{"formula": "monoclinic LaCN2Cl", "sg": "P21/m", "xc": "PBEsol", "remark": "doubtful", "hole effective mass (harmonic mean over directions) [m₀]": 0.853}
{"formula": "tetragonal Mg2InPO2", "sg": "I4/mmm", "xc": "SevenNet-l3i5 (machine-learned potential)", "remark": "without LO-TO splitting", "highest Γ-point phonon frequency [1/cm]": 524}
{"formula": "tetragonal InAl2P2As", "sg": "I-4m2", "case": "in the unit cell of InGa2P2As", "xc": "PBEsol", "C33 [GPa]": 110.9, "C44 [GPa]": 50.74}
{"formula": "rhombohedral Ga3AlO6", "sg": "R3", "case": "under biaxial strain of +1.5% in the (0001) plane", "xc": "PBE", "average volume per atom [Å³ per atom]": 10.0}
{"formula": "InAlN2", "sg": "P3m1", "xc": "PBEsol", "average volume per atom [Å³ per atom]": 12.9}
{"formula": "PbTiO3", "sg": "Pm-3m", "case": "on the lattice of PbHfO3", "xc": "GW (G0W0 from PBE)", "calculated direct band gap [eV]": 2.879}
{"formula": "MoSn2", "sg": "P6222", "xc": "PET-MAD-S 1.6 (machine-learned potential)", "remark": "without LO-TO splitting", "highest Γ-point phonon frequency [1/cm]": 217}
{"formula": "trigonal In6Sb5N", "sg": "P31m", "case": "under biaxial strain of -3.6% in the (0001) plane", "xc": "r2SCAN", "perpendicular strain ε⊥ along the (0001) normal [%]": 1.992}
{"formula": "tetragonal CuInTe2", "sg": "I-42d", "xc": "PET-OMAD-S (machine-learned potential)", "C44 [GPa]": 25.77, "Poisson's ratio (Hill)": 0.333, "speed of sound (longitudinal, polycrystalline) [km/s]": 3.467, "polycrystalline shear wave velocity [km/s]": 1.735, "θD^el [K]": 187.0, "measured": "Poisson's ratio 0.313, longitudinal speed of sound 3.52 km/s (at room temperature, by ultrasonic pulse-echo, on a polycrystal), transverse speed of sound 1.85 km/s (at room temperature, by ultrasonic pulse-echo, on a polycrystal), Debye temperature 195 K (calorimetric, specific heat)"}
{"formula": "Ni", "sg": "Fm-3m", "xc": "r2SCAN", "K0 [GPa]": 227, "measured": "bulk modulus 186 GPa"}
{"formula": "tetragonal RhHgPb4", "sg": "I422", "xc": "PET-OMAD-S (machine-learned potential)", "C44 [GPa]": 11.02, "Poisson's ratio (Hill)": 0.392, "speed of sound (longitudinal, polycrystalline) [km/s]": 2.614, "polycrystalline shear wave velocity [km/s]": 1.103, "θD^el [K]": 127.8}
{"formula": "NbWS2Se2", "case": "2D sheet, in-plane εxx = εyy = +1.5%", "xc": "PBEsol", "remark": "doubtful", "work function Φ [eV]": 5.84}
{"formula": "tetragonal SrAl2TiO6", "sg": "I-42m", "xc": "SevenNet-l3i5 (machine-learned potential)", "remark": "without LO-TO splitting", "highest Γ-point phonon frequency [1/cm]": 801}
{"formula": "rhombohedral HfZrCN", "sg": "R3m", "xc": "LDA", "remark": "doubtful: it includes the strain energy of another functional's geometry", "E_f [eV/atom]": -1.63}
{"formula": "trigonal Zr2Mo3C3Sn2", "sg": "P3m1", "xc": "PBE", "N(E) within ~0.2 eV of EF [states/eV per atom]": 0.682}
{"formula": "monoclinic In3B2As5", "sg": "Cm", "case": "in the unit cell of Ga3B2As5", "xc": "PBEsol", "N(E) within ~0.2 eV of EF [states/eV per atom]": 0.287}
{"formula": "orthorhombic GaB5As6", "sg": "Pmm2", "case": "-3% [001] uniaxial strain", "xc": "r2SCAN", "E(ε) − E(0) [meV per atom]": 9.238, "axial stress under uniaxial loading (tensile positive) [GPa]": -6.396}
{"formula": "tetragonal Ce2Co2AlAs", "sg": "P4mm", "xc": "PBE", "net spin moment [Bohr magnetons per atom]": 0.42}
{"formula": "rhombohedral Na3SI", "sg": "R3", "case": "in the unit cell of Ag3SI", "xc": "r²SCAN+D4", "hole effective mass (harmonic mean over directions) [m₀]": 0.843}
{"formula": "monoclinic GeSiO4", "sg": "C2", "case": "under biaxial strain of +3% in the (001) plane", "xc": "HSE06@PBE", "calculated energy gap [eV]": 6.06}
{"formula": "HfZrSe2Te2", "case": "2D sheet, in-plane εxx = εyy = +3.6%", "xc": "PBE", "E(ε) − E(0) [meV per atom]": 18.82, "mean in-plane 2D stress (positive = tensile) [N/m]": 1.901}
{"formula": "NbAg", "sg": "R-3m", "xc": "r²SCAN+rVV10", "E_f [eV/atom]": 0.32}
{"formula": "ZrPtS2Se2", "case": "2D sheet", "xc": "r2SCAN", "hole effective mass (harmonic mean over directions) [m₀]": 0.706}
{"formula": "monoclinic Co2WMoO8", "sg": "P2", "case": "-2.4% [100] uniaxial strain", "xc": "PBE", "highest spin moment of any atom [μB]": 2.543, "E(ε) − E(0) [meV per atom]": 3.150, "axial stress under uniaxial loading (tensile positive) [GPa]": -3.575}